Calculated properties

compound, symmetry, theory, ΔEf [eV per atom], experimental value
RuV2O6 (ruthenium vanadium oxide), "P2_1, monoclinic", r2SCAN, -2.16, -
CsTl4F5 (cesium thallium fluoride), "P-1, triclinic", r2SCAN, -2.03, -
Hg3SbAsS3, "P3, trigonal", r2SCAN+rVV10, -0.15, -
SmFeO3 (samarium iron oxide), "R3c, rhombohedral", r2SCAN, -2.75, "SmFeO3 (Pnma): formation enthalpy = -1355 kJ/mol (298.15 K, solid-state electrochemical cells and DSC)"
intermetallic Ac2AgAl, "Fm-3m, cubic", r2SCAN, -0.26, -
BaY2NiO5, Immm, r2SCAN+U+rVV10, -3.14, -
RbReNCl5, "P-1, triclinic", r2SCAN+rVV10, -1.18, -
CrMoI6 (chromium molybdenum iodide), "R3, rhombohedral", r2SCAN+rVV10, -0.51, -
RbV2O5, Cc, r2SCAN, -2.56, -
LiBaBr3, I4/mcm, r2SCAN+rVV10, -2.18, -
LaCuNb2O7, P4/mmm, r2SCAN, -2.81, -
Cs3AlCl6 (cesium aluminum chloride), "C2/m, monoclinic", r2SCAN+rVV10, -2.14, -
CrFeGe2 (chromium iron germanide), "P2_1, monoclinic", r2SCAN, 0.06, -
CaLaO2(NO2), "Cm, monoclinic", HSE06, -2.18, -
KAcF4 (potassium actinium fluoride), "P-6, hexagonal", r2SCAN, -4.05, -
Ag4Mg2Ni3O8, P2/m, r2SCAN, -1.22, -